Computed values

Formula  Symmetry  Theory  Result  measured
tetragonal Li2W2O7 (lithium ditungstate)  No. 139  DFT-HSE06  calculated least direct gap 2.86 eV  Li2W2O7 (P-1): optical gap 4.03 eV (powder, absorption onset in UV-Vis diffuse reflectance)
defect chalcopyrite cadmium gallium selenide  No. 82  HSE06+D3  calculated least direct gap 2.50 eV; density 5.45 g/cm³; energy above competing phases -17 meV/atom  smallest direct gap 2.5 eV (photoconductivity), density 5.32 g/cm³ (defect chalcopyrite)